Computed values

PET-MAD-S 1.6 (machine-learned potential) predicts that K2NaLiS2 in P-4m2 has a volume of 23.8 Å³ per atom. GGA-PBEsol gives KZn2Cd2As3 in R-3m a volume of 23.8 Å³ per atom. optB88-vdW predicts that LiSn2I5 in C2 has a volume of 40.7 Å³ per atom. DFT-LDA gives Li2PbGeS4 in I-42m, no. 121 (-1.2% uniaxial strain along [001]) a volume of 19.7 Å³ per atom. HSE gives TiNbGe2As2 in P4mm a volume of 16.5 Å³ per atom. optPBE-vdW gives Ba3RhO6 in C2/m (remark: not the ground state) a volume of 17.1 Å³ per atom. WC predicts that Ba2FeAgO6 in Fm-3m (remark: not the ground state) has a volume of 13.1 Å³ per atom. PBEsol0 predicts that magnesium zinc oxide (Mg2ZnO3) in I4/mmm, no. 139 has a volume of 9.2 Å³ per atom. r²SCAN gives In3Al2P3As2 in R3m, no. 160 (at 3 GPa) a volume of 23.7 Å³ per atom. GGA-PBEsol gives the Cu-Pd-Zn-Ga compound CuPdZnGa in F-43m, no. 216 a volume of 13.4 Å³ per atom. mBEEF gives cesium silver palladium oxide (CsAgPdO2) in C2/m, no. 12 a volume of 18.8 Å³ per atom. r²SCAN gives Mg4ZnSe5 in R-3m a volume of 20.1 Å³ per atom. GGA-PBEsol gives vanadium zirconium titanium nitride (V2ZrTiN4) in Cmmm, no. 65 (remark: not the ground state; doubtful) a volume of 9.6 Å³ per atom. mBEEF predicts that copper zinc hafnium selenide (Cu2ZnHfSe4) in I-4, no. 82 has a volume of 23.1 Å³ per atom. SOGGA11 gives vanadium gallium carbide (V3GaC2) in P63/mmc, no. 194 a volume of 11.4 Å³ per atom. DFT-LDA gives MgPtCu2 in P4/mmm a volume of 12.9 Å³ per atom. Experimentally, Bi2Te3 (R-3m) has a volume of 33.95 Å³/atom (diffraction). GGA-PBEsol predicts that bismuth telluride (Bi2Te3) in P21/m, no. 11 has a volume of 35.3 Å³ per atom. DFT-LDA predicts that InAl2NAs2 in Cm, no. 8 has a volume of 18.8 Å³ per atom. OFR2 gives zirconium aluminum germanide (ZrAlGe) in P-62m, no. 189 a volume of 17.4 Å³ per atom. HSE gives the Nb-Mo-Pt-Al compound Nb3Mo3PtAl in R3, no. 146 a volume of 16.1 Å³ per atom. r²SCAN predicts that ordered In0.2Al0.8Sb in Cm, no. 8 has a volume of 30.5 Å³ per atom. MACE-MPA-0 (machine-learned potential) predicts that MnPd2PtO6 in Cmmm has a volume of 11.7 Å³ per atom. rVV10 gives inverse perovskite Ti3InN a volume of 15.0 Å³ per atom. GGA-PBEsol predicts that rubidium aluminum bromide (RbAlBr6) in P1, no. 1 has a volume of 38.1 Å³ per atom. When Lu2Si2O7 (C2/m) at ambient pressure is measured, the volume is 12.51 Å³/atom (293 K, diffraction). r2SCAN+rVV10 predicts that Lu2Si2O7 in C2/m, no. 12 (at 16 GPa) has a volume of 11.3 Å³ per atom. Experimentally, KIO3 (P1) has a volume of 17.78 Å³/atom (diffraction). optPBE-vdW predicts that KIO3 in R3c has a volume of 18.2 Å³ per atom. PET-OMAD-S (machine-learned potential) predicts that magnesium gold antimonide (MgAuSb) in F-43m, no. 216 has a volume of 22.4 Å³ per atom. GGA-PBEsol predicts that Cd4Hg2S3TeSe2 in Cm (-3.6% biaxial strain in the (001) plane) has a volume of 26.4 Å³ per atom. Measurements on CaCO3 (R-3c) find a volume of 12.20 Å³/atom (diffraction). SevenNet-0 (machine-learned potential) predicts that CaCO3 in C2/m, no. 12 has a volume of 12.3 Å³ per atom. GFN1-xTB (tight binding) gives GaAl2PAs2 in I-4m2, no. 119 a volume of 22.2 Å³ per atom. OFR2 predicts that half-Heusler HfNiPb has a volume of 19.1 Å³ per atom. optPBE-vdW gives hafnium titanium aluminum carbide (Hf2TiAlC4) in Pmmm, no. 47 a volume of 11.6 Å³ per atom.